Q: What does r2SCAN+U shifted to the HSE06 gap give for Li2Ni3F8 (space group C2/m, #12)?
A: The long-wavelength index of refraction is 1.48, the ε_∞ is 2.19, the refractive index at 589 nm is 1.49, the birefringence in the long-wavelength limit is 0.031, the birefringence (λ = 589 nm) is 0.033 and the ν_d is 76.

In the lab, ZnIn2S4 (R3m) shows a refractive index of 2.5 (single crystal, at 480 nm, interference fringes at 10 micrometre wavelength). In the lab, ZnIn2S4 (layered) shows an electronic permittivity of 6 (in the basal plane, 300 K, infrared).
Task: estimate the r2SCAN shifted to the HSE06 gap result for zinc indium sulfide (space group I-42m, #121).
Answer: long-wavelength index of refraction 2.33, ε_∞ 5.43, refractive index at 589 nm 2.47, birefringence in the long-wavelength limit 0.031, birefringence (λ = 589 nm) 0.037 and photon energy hν at the 1 per micron onset of direct absorption 2.57 eV

Task: estimate the r2SCAN+rVV10 shifted to the HSE06 gap result for NaY2US6 (space group R3, #146).
Answer: long-wavelength index of refraction 2.30, ε_∞ 5.28, refractive index at 589 nm 2.42, birefringence in the long-wavelength limit 0.008, birefringence (λ = 589 nm) 0.007 and ν_d 14

Task: estimate the r2SCAN+U shifted to the HSE06 gap result for CaLaCrSnO6 (space group Pc, #7).
Answer: long-wavelength index of refraction 2.02, ε_∞ 4.09, refractive index at 589 nm 2.06, birefringence in the long-wavelength limit 0.015, birefringence (λ = 589 nm) 0.015 and ν_d 37

Q: What does r2SCAN shifted to the HSE06 gap give for ZnPdF4 (space group I-4, #82)?
A: The long-wavelength index of refraction is 1.68, the ε_∞ is 2.83, the refractive index at 589 nm is 1.71, the birefringence in the long-wavelength limit is 0.105, the birefringence (λ = 589 nm) is 0.119 and the ν_d is 28.

Q: What does r2SCAN shifted to the HSE06 gap give for A-site-ordered spinel LiInCr4S8?
A: The long-wavelength index of refraction is 2.75, the ε_∞ is 7.59, the refractive index at 589 nm is 3.24, the photon energy hν at the 1 per micron onset of direct absorption is 2.04 eV, the calculated offset of the absorption onset above the band gap is 0.38 eV and the photon energy hν at the 10 per micron onset of direct absorption is 2.39 eV.

Q: What does r2SCAN+U shifted to the HSE06 gap give for Ca2Fe2O5 (space group Pbam)?
A: The long-wavelength index of refraction is 2.10, the ε_∞ is 4.40, the refractive index at 589 nm is 2.18, the birefringence in the long-wavelength limit is 0.086, the birefringence (λ = 589 nm) is 0.105 and the ν_d is 17.

Task: estimate the r2SCAN shifted to the HSE06 gap result for CuInHfSe3 (space group P2_1/m, #11).
Answer: long-wavelength index of refraction 3.11, ε_∞ 9.66, refractive index at 589 nm 3.68, birefringence in the long-wavelength limit 0.145, birefringence (λ = 589 nm) 0.362 and photon energy hν at the 1 per micron onset of direct absorption 1.45 eV

Task: estimate the r2SCAN shifted to the HSE06 gap result for K2Be3SiAs4 (space group C222).
Answer: long-wavelength index of refraction 2.73, ε_∞ 7.47, refractive index at 589 nm 2.93, birefringence in the long-wavelength limit 0.243, birefringence (λ = 589 nm) 0.246 and photon energy hν at the 1 per micron onset of direct absorption 1.60 eV

Q: What does r2SCAN shifted to the HSE06 gap give for TbHS (space group P-6m2)?
A: The long-wavelength index of refraction is 2.61, the ε_∞ is 6.80, the refractive index at 589 nm is 2.76, the birefringence in the long-wavelength limit is 0.037, the birefringence (λ = 589 nm) is 0.066 and the photon energy hν at the 1 per micron onset of direct absorption is 3.04 eV.

Task: estimate the r2SCAN shifted to the HSE06 gap result for BeCr2Se4 (space group Fd-3m, #227).
Answer: long-wavelength index of refraction 3.03, ε_∞ 9.18, refractive index at 589 nm 3.75, photon energy hν at the 1 per micron onset of direct absorption 1.93 eV, calculated offset of the absorption onset above the band gap 0.44 eV and photon energy hν at the 10 per micron onset of direct absorption 2.29 eV

Task: estimate the r2SCAN+U shifted to the HSE06 gap result for BaV10O15 (space group Cmce).
Answer: long-wavelength index of refraction 2.53, ε_∞ 6.38, refractive index at 589 nm 3.19, birefringence in the long-wavelength limit 0.281, birefringence (λ = 589 nm) 0.753 and photon energy hν at the 1 per micron onset of direct absorption 1.87 eV

Task: estimate the r2SCAN shifted to the HSE06 gap result for Li2ScPuS4 (space group P2/m).
Answer: long-wavelength index of refraction 2.55, ε_∞ 6.51, refractive index at 589 nm 2.83, birefringence in the long-wavelength limit 0.316, birefringence (λ = 589 nm) 0.632 and photon energy hν at the 1 per micron onset of direct absorption 1.67 eV

Task: estimate the r2SCAN+rVV10 shifted to the HSE06 gap result for C18H30N12NiO8S6 (space group P-1, #2).
Answer: long-wavelength index of refraction 1.82, ε_∞ 3.32, refractive index at 589 nm 1.88, birefringence in the long-wavelength limit 0.352, birefringence (λ = 589 nm) 0.420 and ν_d 18

Q: What does r2SCAN+rVV10 shifted to the HSE06 gap give for C8H8AgN3O3 (space group P-1, #2)?
A: The long-wavelength index of refraction is 1.81, the ε_∞ is 3.29, the refractive index at 589 nm is 1.87, the birefringence in the long-wavelength limit is 0.378, the birefringence (λ = 589 nm) is 0.432 and the ν_d is 20.

Task: estimate the r2SCAN shifted to the HSE06 gap result for LiSi2BO6 (space group P21).
Answer: long-wavelength index of refraction 1.54, ε_∞ 2.37, refractive index at 589 nm 1.55, birefringence in the long-wavelength limit 0.005, birefringence (λ = 589 nm) 0.005 and ν_d 92

Task: estimate the r2SCAN shifted to the HSE06 gap result for LiSrNb2O6F (space group I-4m2, #119).
Answer: long-wavelength index of refraction 1.95, ε_∞ 3.78, refractive index at 589 nm 1.99, birefringence in the long-wavelength limit 0.014, birefringence (λ = 589 nm) 0.032 and ν_d 28

Q: What does r2SCAN shifted to the HSE06 gap give for Sm3OSF5 (space group Pm, #6)?
A: The long-wavelength index of refraction is 1.88, the ε_∞ is 3.54, the refractive index at 589 nm is 1.92, the birefringence in the long-wavelength limit is 0.073, the birefringence (λ = 589 nm) is 0.084 and the ν_d is 36.

Task: estimate the r2SCAN+rVV10 shifted to the HSE06 gap result for Cs3Tl3PbBr8 (space group R-3m, #166).
Answer: long-wavelength index of refraction 1.86, ε_∞ 3.47, refractive index at 589 nm 1.92, birefringence in the long-wavelength limit 0.014, birefringence (λ = 589 nm) 0.018 and ν_d 20

Task: estimate the r2SCAN shifted to the HSE06 gap result for Ag8Se2S (space group Cm, #8).
Answer: long-wavelength index of refraction 4.42, ε_∞ 19.6, refractive index at 589 nm 3.72, birefringence in the long-wavelength limit 0.700, birefringence (λ = 589 nm) 0.424 and photon energy hν at the 1 per micron onset of direct absorption 0.67 eV

Q: What does r2SCAN shifted to the HSE06 gap give for Cu2MgRh4S8 (space group R-3m, #166)?
A: The long-wavelength index of refraction is 3.60, the ε_∞ is 12.9, the refractive index at 589 nm is 4.36, the birefringence in the long-wavelength limit is 0.079, the birefringence (λ = 589 nm) is 0.564 and the photon energy hν at the 1 per micron onset of direct absorption is 1.34 eV.

Q: What does r2SCAN shifted to the HSE06 gap+SOC give for TlH2Cl3 (space group C2/c, #15)?
A: The long-wavelength index of refraction is 1.82, the ε_∞ is 3.31, the refractive index at 589 nm is 1.86, the birefringence in the long-wavelength limit is 0.115, the birefringence (λ = 589 nm) is 0.121 and the ν_d is 27.

Q: What does r2SCAN+rVV10 shifted to the HSE06 gap give for KLiInBr3 (space group P2_1/m, #11)?
A: The long-wavelength index of refraction is 1.84, the ε_∞ is 3.39, the refractive index at 589 nm is 1.91, the birefringence in the long-wavelength limit is 0.045, the birefringence (λ = 589 nm) is 0.054 and the ν_d is 17.

Task: estimate the r2SCAN+U shifted to the HSE06 gap result for K3Ca2WO6 (space group C2/m, #12).
Answer: long-wavelength index of refraction 1.93, ε_∞ 3.71, refractive index at 589 nm 1.92, birefringence in the long-wavelength limit 0.066, birefringence (λ = 589 nm) 0.090 and photon energy hν at the 1 per micron onset of direct absorption 1.92 eV